DFT results

AgBi2F8 (C2/m)
functional: SevenNet-0 (machine-learned potential)
formation energy from the elements: -2.02 eV/atom

Sr2Pd3Au3Ga2 (C2/m, monoclinic)
functional: r2SCAN meta-GGA
formation energy from the elements: -0.65 eV/atom

Sc6HfZrO2 (Cm, monoclinic)
functional: HSE06 hybrid DFT
formation energy from the elements: -1.21 eV/atom

Ca4PdN2 (Cmcm, orthorhombic)
functional: HSE06 hybrid DFT
formation energy from the elements: -0.68 eV/atom

Ag2SbTe2Se (Cmc2_1, orthorhombic)
functional: PET-OMat-S (machine-learned potential)
formation energy from the elements: -0.06 eV/atom

La2NiSn4 (Amm2, orthorhombic)
functional: HSE06 hybrid DFT
remark: doubtful: it includes the strain energy of another functional's geometry
formation energy from the elements: -0.76 eV/atom

LiCuAg2ZrSe4 (P-42m, tetragonal)
functional: LAK
remark: doubtful: it includes the strain energy of another functional's geometry
formation energy from the elements: -0.83 eV/atom

MnFe3Co2 (Cmmm, orthorhombic)
functional: SOGGA
remark: doubtful: it includes the strain energy of another functional's geometry
formation energy from the elements: 0.06 eV/atom

CoPd2Ni (R3m, rhombohedral)
functional: DFT-LDA
remark: doubtful: it includes the strain energy of another functional's geometry
formation energy from the elements: 0.11 eV/atom

Co11NiZn4C2 (I4mm)
functional: DFT (PBEsol)
formation energy from the elements: -0.01 eV/atom

calcium metavanadate (C2/m, monoclinic)
functional: HSE06 hybrid DFT
formation energy from the elements: -2.73 eV/atom
measured: formation enthalpy = -2329 kJ/mol (298 K, Kubaschewski's thermochemical tables)

Sr2LaTaO6 (C2/m, monoclinic)
functional: HSE06 hybrid DFT
formation energy from the elements: -3.22 eV/atom

Cs4CuBr3 (Cmmm)
functional: DFT (PBEsol)
formation energy from the elements: -1.26 eV/atom

K4Mg4As2BiSb (I4mm, tetragonal)
functional: HSE06 hybrid DFT
formation energy from the elements: -0.69 eV/atom

Hf4Te5S3 (Cm, monoclinic)
functional: rVV10
formation energy from the elements: -1.09 eV/atom

Ag2HgGeSe2Te2 (Fmm2)
functional: DFT (PBEsol)
formation energy from the elements: -0.10 eV/atom

Sr5CaO6 (C2/m, monoclinic)
functional: r2SCAN+D3(BJ)
formation energy from the elements: -3.08 eV/atom

ZrCo4Ge6 (I-42m, tetragonal)
functional: SevenNet-l3i5 (machine-learned potential)
formation energy from the elements: -0.33 eV/atom

Cd2Hg2SeTe3 (P-4m2, tetragonal)
functional: MACE-MPA-0 (machine-learned potential)
formation energy from the elements: -0.37 eV/atom

Ga2Al5N7 (C2/m, monoclinic)
functional: r2SCAN+D3(BJ)+SOC
formation energy from the elements: -1.15 eV/atom

ZrGeSeTe3 (Cmc2_1, orthorhombic), two-dimensional structure, 1-layer
functional: DFT-LDA
remark: doubtful: it includes the strain energy of another functional's geometry
formation energy from the elements: -0.56 eV/atom

Rh10SiGe5 (Pm, monoclinic)
functional: r2SCAN meta-GGA
formation energy from the elements: -0.52 eV/atom

AuN2Te (P-1, triclinic)
functional: rev-vdW-DF2
formation energy from the elements: 0.02 eV/atom

Ti6Ir7Al16 (Fm-3m, cubic)
functional: MS-PBEl
remark: doubtful: it includes the strain energy of another functional's geometry
formation energy from the elements: -0.79 eV/atom

Si4C (I4_1/amd, tetragonal)
functional: MACE-MPA-0 (machine-learned potential)
remark: doubtful: it relaxed to a cell whose proportions differ from the given one's by over 8%
formation energy from the elements: 0.19 eV/atom

KMg2Cd2As3 (R-3m, rhombohedral)
functional: DFT-LDA
remark: doubtful: it includes the strain energy of another functional's geometry
formation energy from the elements: -0.45 eV/atom

Li6Nb2O7 (P-1, triclinic)
functional: r2SCAN meta-GGA
formation energy from the elements: -2.44 eV/atom

AuGa5Te8 (P-42m)
functional: SCAN
formation energy from the elements: -0.30 eV/atom

CaPb3O2Po2 (Imma, orthorhombic)
functional: HSE06 hybrid DFT
formation energy from the elements: -0.93 eV/atom

ThTlTe2Br (P2_1/m, monoclinic)
functional: PET-OMat-S (machine-learned potential)
formation energy from the elements: -1.14 eV/atom

PtSnNb2S8 (Pm, monoclinic)
functional: PET-OMAD-S (machine-learned potential)
remark: doubtful: it includes the strain energy of another functional's geometry
formation energy from the elements: -0.73 eV/atom

Ru3Rh5 (Pmm2, orthorhombic)
functional: MACE-MPA-0 (machine-learned potential)
formation energy from the elements: 0.02 eV/atom